Computed values

Ta2W3Mo4 [P-3m1], (11-20) surface, 4.5 Å film | r2SCAN meta-GGA | avg. NN distance r_NN 2.581 angstrom | separation of the film's two opposite outermost atomic planes 2.288 angstrom | shortest nearest-neighbor distance 2.541 angstrom
Sr-Al compound Sr5Al6 [P-6m2], Ba_{Sr} center (14-fold site), 1-in-20 replacement | r2SCAN meta-GGA | substitutional energy 0.1 eV
vanadium silver oxide (V2AgO6) [P-1], (110) facet, film thickness 9.9 Å | PBEsol+U | magnetic moment 0.1 μB per atom
Y2Au2Pb, (100) film, about 8 Å thick, with Cd for the outermost Au | GAM | electron work function 3.5 eV
MgPb6S7 [C2/m], (001) surface, 9.1 Å film | HSE06 hybrid DFT | surface formation energy 0.2 J m-2
Ga4Al4ON7 [Cm], close pair | r2SCAN meta-GGA | minimum distance between the two oxygen atoms 3.001 angstrom
Ti-Pd-Cu-In compound TiPdCuIn [F-43m], (110) facet, film thickness 11.1 Å | HSE06 hybrid DFT | calculated VBM–CBM gap 0.0 eV
sodium actinium yttrium sulfide (Na2AcYS4) [P2/m], neutral V_{S} center (next to 1 Ac, 3 Na and 2 Y), 32-atom supercell, elemental reference states | MACE-MPA-0 (machine-learned potential) | defect formation enthalpy ΔH_f 4.1 eV
calcium iridium nickel germanide (Ca2Ir3NiGe4) [C222], In_{Ge} center (site 1 of 3), 1-in-12 replacement | MS2 (remark: doubtful: it includes the strain energy of another functional's geometry) | substitutional energy 0.8 eV
tantalum tungsten nitride (TaWN) [P4/nmm] | M11-L | N(E) within ~0.4 eV of E_F 0.254 states/eV per atom
La2Ni4GeSi3 [P-4m2], neutral V_{Si} center (4-fold site), 30-atom supercell | DFT (PBEsol) | N(E) within ~0.4 eV of E_F 0.703 states/eV per atom
CoI2O6 [P2_1], P_{O} center (site 1 of 6), 1-in-24 replacement | r2SCAN meta-GGA | M_tot per cell 11 Bohr magnetons | maximum local spin moment 2.627 Bohr magnetons
beta-Er2Si2O7 | HSE06 hybrid DFT | maximum local spin moment 2.957 Bohr magnetons [experiment: ordered moment = 6.61 μB (C-type thortveitite, monoclinic, for Er, 0.32 K, neutron powder diffraction)]
Fe2Bi3SbF16 [Cm] | r2SCAN meta-GGA | electron band mass 1.96 m₀
Ti-Ir-Sn compound Ti3Ir2Sn3 [P-62m], Sc_{Ti} center, 1-in-9 replacement | DFT (PBEsol) | N(E) within ~0.4 eV of E_F 0.705 states/eV per atom
Au-Ag-Ga compound Au2Ag2Ga [C2/c] | DFT (PBEsol) (remark: doubtful: the k-mesh, or the interpolation on it, may be too coarse) | a-axis length 9.768 angstrom | length of lattice vector c 7.233 angstrom | lattice angle β of the conventional cell 113.1 deg